{"formula": "rock-salt calcium sulphide", "sg": "Fm3̄m, No. 225", "xc": "GGA-PBE", "elastic modulus C44 [GPa]": 33.65, "Poisson's ratio (Hill)": 0.220, "polycrystalline longitudinal sound velocity [km/s]": 6.529, "transverse elastic wave velocity in the polycrystal [km/s]": 3.913, "θD from elastic constants [K]": 451.5}
{"formula": "B2 ruthenium aluminide", "xc": "GGA-PBEsol", "bulk resistivity at room temperature [uOhm cm]": 6.7, "experimental value": "resistivity = 14.3 μΩ cm (polycrystal, 300 K, van der Pauw)"}